Computed values

- TiSSe (space group R3m), freestanding sheet, 2-layer slab: PBE+D3(BJ) average nearest-neighbour interatomic distance 2.470 Å, z$_{max}$ − z$_{min}$ of the atomic positions 9.138 Å, mean spacing of neighbouring layers 6.012 Å
- orthorhombic Ca$_2$Si (space group Pnma): revPBE calculated largest spacing between adjacent energy levels near the Fermi level 0.227 eV, calculated occupied-unoccupied gap 0.227 eV; vs measured: band gap = 0.9 eV (298 K)
- KLaTi$_2$O$_6$ (space group I-42m), (100) facet, film 5.5 angstroms in thickness: DFT-LDA electron affinity χ 2.3 eV
- CdHgZn2P2BrCl (space group Cm): DFT (PBEsol) average distance from Br to its 2 nearest neighbors 2.676 Å, average distance from Cl to its 2 nearest neighbors 2.545 Å
- ordered Si$_{1.5}$Ge$_{1.5}$N$_4$ (space group C2): DFT-LDA Si$_3$N$_4$–Ge$_3$N$_4$ mixing energy (I-43d endmembers as reference) -1.219 meV per atom
- ordered W$_{0.5}$Mo$_{0.5}$STe (space group P-6m2), neutral hydrogen at an interstitial site (H$_{i}$), supercell of 24 atoms: DFT-LDA calculated largest spacing between adjacent energy levels near the Fermi level 0.330 eV, calculated occupied-unoccupied gap 0.000 eV
- NiWO4 (space group P2/c): DFT (PBEsol) (remark: not the ground state) largest local magnetic moment (spin contribution) 1.499 μ_B; vs measured: ordered moment = 2.25 μB (for Ni, by neutron diffraction, on a single crystal)
- NbW$_2$MoSe$_8$ (space group Pmm2), neutral selenium vacancy (VSe) (site 1 of 4), supercell size: 24 atoms, reference: pure elements: PBE+D3(BJ) defect formation enthalpy ΔH$_f$ 3.4 eV